Simulation summary

Hf3Ni7 (P-1, #2) by r2SCAN → G-modulus 56 GPa, elastic modulus 153 GPa
Hf2Zn (I4/mmm, #139), (101) slab by r2SCAN → surface energy 2.09 J m⁻²
MnRh4Sn6 (I-42m, #121) by r2SCAN → average volume per atom 20.6 A^3/atom
MgZrN2 (I41/amd, #141) by r²SCANh → total magnetic moment per atom 0.00 μB/atom
beta-magnesium molybdate by HSE06 → computed E_g^dir 5.23 eV; vs measured: optical gap 4.97 eV (the energy at which the edge's Urbach tails converge, from 100 to 500 K, by optical absorption, on a single crystal)
EuSnI4 (P2/m, #10), (100) slab by r2SCAN → surface energy 0.02 J m⁻²
Hf6NiAl2 (Ama2, #40), (011) slab, treated as non-magnetic by r2SCAN → surface energy 2.09 J m⁻²
Er2RuIr3 (P63/mmc, #194) by r2SCAN → bulk elastic modulus 214 GPa
LiFe6Ge6 (P6/mmm, #191), double counting: fixed, bands: pbesol, kelvin: 600 by PBEsol+DMFT at 600 K with a fixed double counting, paramagnetic → band gap of the paramagnetic state from DMFT 0.0 eV, mass enhancement m*/m from DFT+DMFT 3.08, Sommerfeld coefficient γ per formula unit from DMFT 220.7 mJ/(mol K²), largest long-time local moment (z component, paramagnetic DMFT) 1.24 μ_B, largest equal-time local moment ⟨m_z²⟩^(1/2) from dynamical mean-field theory (DMFT) 2.04 μ_B
Ba2ZnAs2 (Ibam, #72) by r2SCAN → mass density 5.29 g cm⁻³, decomposition energy ΔE_d (compound minus competing phases) -65 meV per atom, crystal binding energy relative to isolated atoms 3.42 eV per atom
orthorhombic CsCu5S3 by r2SCAN → bulk elastic modulus 41 GPa
BaTi(PO4)2 (C2/m, #12) by AFQMC on cohesion (with the RPA's size correction) → AFQMC atomization energy per atom 5.89 eV per atom, correlation fraction of the cohesive energy (E_coh^corr/E_coh) 37 %
Ta2WOs (Fm-3m, #225) by r2SCAN → average volume per atom 16.3 A^3/atom
Rb2CaF4 (I4/mmm, #139) by HSE06 → computed E_g^dir 8.17 eV, computed band gap in the presence of spin-orbit coupling 8.16 eV
LaBi2O4Cl (P4/mmm, #123) by HSE06 → computed E_g^dir 2.76 eV, computed band gap in the presence of spin-orbit coupling 2.01 eV; vs measured: LaBi2O4Cl (P21/c): band gap 2.79 eV (powder, optical absorption edge)
Mg2SeS (R-3m, #166) by r²SCAN+rVV10 → mass density 3.51 g cm⁻³, decomposition energy ΔE_d (compound minus competing phases) 13 meV per atom, crystal binding energy relative to isolated atoms 3.93 eV per atom